Task: estimate the DFT-PBE result for HfSnS4 (Imma) (-2.25% biaxial strain in the (010) plane).
Answer: volume 23.4 Å3/atom

Q: What does DFT-r2SCAN give for TaNbC (P-3m1)?
A: The volume is 14.0 Å3/atom.

Q: What does DFT-PBEsol give for SnSiO₄ (P2₁) (-1.5% uniaxial strain along [001])?
A: The volume is 17.9 Å3/atom.

Q: What does PET-OMAD-S (machine-learned potential) give for monoclinic tungstia (P2₁/c)?
A: The volume is 13.8 Å3/atom.
In experiments on it, the volume is 13.24 Å³/atom (diffraction).

Q: What does PET-OMAD-S (machine-learned potential) give for CdO (P42/mnm)?
A: The volume is 16.8 Å3/atom.
In experiments on CdO (Fm-3m), the volume is 12.95 Å³/atom (diffraction).

Task: estimate the DFT-PBE result for CsAuCuCl3 (Ama2).
Answer: volume 32.0 Å3/atom

Q: What does SevenNet-l3i5 (machine-learned potential) give for Pb₂TeSeO₆ (Pm) (-2% uniaxial strain along [010])?
A: The volume is 17.4 Å3/atom.

Task: estimate the DFT-PBE result for CdHg₂Te₃ (P3m1).
Answer: volume 36.7 Å3/atom

Task: estimate the PW91 result for SiGe (P3m1).
Answer: volume 21.9 Å3/atom

Q: What does rev-vdW-DF2 give for Sc₂Ge₃S₆ (R3m)?
A: The volume is 21.0 Å3/atom.

Q: What does AM05 give for AgInTe2 (R3m)?
A: The volume is 27.2 Å3/atom.
In the lab, AgInTe2 (I-42d) shows a volume of 33.02 Å³/atom (diffraction).

Task: estimate the SevenNet-l3i5 (machine-learned potential) result for face-centered cubic palladium.
Answer: volume 15.5 Å3/atom
Measurements on it find a volume of 14.75 Å³/atom (diffraction).

Q: What does SevenNet-0 (machine-learned potential) give for HfW₂TiSi₄ (Pm) (+1% biaxial strain in the (001) plane)?
A: The volume is 15.1 Å3/atom.

Q: What does DFT-PBE give for palmierite-type Ba₃Nb₂O₈?
A: The volume is 17.9 Å3/atom.
In experiments on it, the volume is 17.29 Å³/atom (diffraction).

Task: estimate the r2SCAN+rVV10 result for Ga2TeSe (R3m).
Answer: volume 27.5 Å3/atom

Q: What does MACE-MPA-0 (machine-learned potential) give for Rh3Si2 (P-3m1) (+2% biaxial strain in the (0001) plane)?
A: The volume is 14.4 Å3/atom.